Computed values

formula & symmetry & system & method & remark & result & experiment \\
\hline
Mo2Pt2Se5Te3 & P3m1 & - & rVV10 & doubtful: the average over energy may be far from the value at the Fermi level itself, and can even change the other way & electronic density of states near the Fermi level (within about 0.4 eV) 0.590 states/eV per atom & - \\
Mg2 Se5 Te1 Zn4 & Cm & +1% biaxial strain parallel to (100) & LDA & - & calculated band gap 0.84 eV & - \\
Co4 Ni1 Si4 V3 & Pm & - & PET-OMat-S (machine-learned potential) & - & polycrystalline shear modulus in the Voigt-Reuss-Hill approximation 79.67 GPa; Young's modulus (Voigt–Reuss–Hill average) 210.3 GPa; Poisson's ratio (Voigt–Reuss–Hill average) 0.320; longitudinal sound speed in the polycrystalline material 6.805 km/s; isotropic aggregate V$_S$ 3.500 km/s; Θ$_D$ (elastic) 511.0 K & - \\
CoPtCuAl3 & Cmmm & - & PBEsol & - & electronic density of states near the Fermi level (within about 0.4 eV) 0.408 states/eV per atom & - \\
Nb5 Te2 & I4/mmm & -1% biaxial strain parallel to (001) & rev-vdW-DF2 & - & cell volume per atom 20.7 Å3/atom & - \\
Ga2 O2 Sn1 Ti5 & Amm2 & - & MACE-MPA-0 (machine-learned potential) & - & frequency of the lowest Γ-point optical mode (negative values denote imaginary frequencies) 42.85 1/cm & - \\
Ge1 Ni2 Pd3 Si4 & Amm2 & - & r²SCAN & - & density 7.189 g/cm^3; mean nearest-neighbor separation 2.447 Å; unit-cell edge length a 2.762 Å; unit cell dimension b 3.679 Å; c lattice constant 28.26 Å; d$_{avg}$ (Pd site to first-shell neighbours) 2.667 Å & - \\
ordered Sn$_{0.5}$Ge$_{0.5}$ & P2$_1$ & - & r²SCAN & - & cell volume per atom 25.9 Å3/atom & - \\
I2 Se1 Sr2 & R$\bar{3}$m & with the lattice vectors of Sr$_2$TeI$_2$ & BEEF-vdW & - & polycrystalline shear modulus in the Voigt-Reuss-Hill approximation 4.21 GPa; Young's modulus (Voigt–Reuss–Hill average) 10.62 GPa; single-crystal elastic constant C11 26.91 GPa; single-crystal elastic constant C12 5.14 GPa; single-crystal elastic constant C13 1.91 GPa & - \\
Co2 Ge1 La2 & R$\bar{3}$m & - & MACE-MPA-0 (machine-learned potential) & - & formation enthalpy -0.34 eV per atom & - \\
Hf1 In1 Se2 & R$\bar{3}$m & - & r²SCAN & - & unit-cell edge length a 3.678 Å; c lattice constant 28.36 Å; density 6.766 g/cm^3; mean nearest-neighbor separation 2.775 Å & - \\
Ag3 Au2 & R$\bar{3}$m & - & PBEsol & - & cell volume per atom 16.7 Å3/atom & - \\
Co1 Mn1 Sb3 & Cmmm & with the lattice vectors of MnCoBi$_3$ & rev-vdW-DF2 & - & electronic density of states near the Fermi level (within about 0.2 eV) 0.699 states/eV per atom; spin polarization near E$_F$ -23.58 %; largest atomic spin magnetic moment 3.580 μB & - \\
MgZn3SeTe3 & R3m & on the lattice of MgCd3SeTe3 & SG4 & - & average electron effective mass 0.07 m0 & - \\
Au3 Sb1 Y4 & I4/mmm & with the lattice vectors of Ca$_4$Au$_3$Sb & PET-MAD-S 1.6 (machine-learned potential) & - & bulk modulus B$_0$ 72 GPa & - \\
Ba3CdO4 & Cmmm & on the lattice of Ba3SrO4 & LDA & doubtful & harmonic average of the effective mass of holes over crystal directions 0.923 m0 & - \\
Mg5TeSe4 & Immm & - & PBEsol & doubtful & average electron effective mass 0.28 m0 & - \\
ordered Hg$_{0.75}$Zn$_{0.25}$Se & Amm2 & - & r²SCAN & - & cell volume per atom 27.8 Å3/atom & - \\
O6 Sn1 Sr1 Zr2 & R3 & - & LDA (VWN) & - & calculated band gap 2.91 eV & - \\
Ba1 O8 Sr1 Zr3 & Cm & - & DD-r2SCANH & - & calculated smallest valence-to-conduction band gap at the same k-point 7.121 eV & - \\
MnCo7 & P4/mmm & - & PBEsol & - & cell volume per atom 10.4 Å3/atom & - \\
Al6 Os1 Re1 U4 & P$\bar{3}$m1 & uniaxial strain ε = +1.5% along [0001] & r²SCAN & doubtful & strain energy 2.373 meV atom⁻¹; uniaxial stress (tension positive) 2.670 GPa & - \\
ordered Hf$_{0.5}$Zr$_{0.5}$Ag$_4$ & C2/m & - & PBEsol & - & cell volume per atom 17.4 Å3/atom & - \\
Mn4 Ni3 Pd2 Pt1 & P4mm & - & MACE-MPA-0 (machine-learned potential) & - & cell volume per atom 13.7 Å3/atom & - \\
Mg3 O4 V1 & Cmmm & - & PBEsol & - & bulk modulus B$_0$ 172 GPa & - \\
As1 B4 Ga2 N5 & P3m1 & - & r2SCAN+rVV10 & - & electronic density of states near the Fermi level (within about 0.4 eV) 0.119 states/eV per atom & - \\
C5H4O3 & P21/c & at 2 GPa & r2SCAN+D4 & - & average electron effective mass 2.50 m0 & - \\
Bi1 Ca2 O1 P1 Sr2 & I4mm & - & SevenNet-0+D3(BJ) (machine-learned potential) & - & frequency of the lowest Γ-point optical mode (negative values denote imaginary frequencies) 56.72 1/cm & - \\
Ag2 Cs2 Ni1 Pd1 Se4 & Pmm2 & - & HSE06 & - & calculated smallest valence-to-conduction band gap at the same k-point 0.586 eV; harmonic average of the effective mass of holes over crystal directions 0.627 m0 & - \\
Zn7Se5Te2 & R3m & - & r²SCAN & - & harmonic average of the effective mass of holes over crystal directions 0.290 m0 & - \\
C$_{12}$H$_4$N$_2$S$_2$ & P$\bar{1}$ & - & HSE06+D3 & - & cell volume per atom 12.9 Å3/atom & volume 12.47 Å³/atom (150 K, diffraction) \\
HfTiS3Se & Pm & - & r2SCAN+D3(BJ) & - & formation enthalpy -1.64 eV per atom & - \\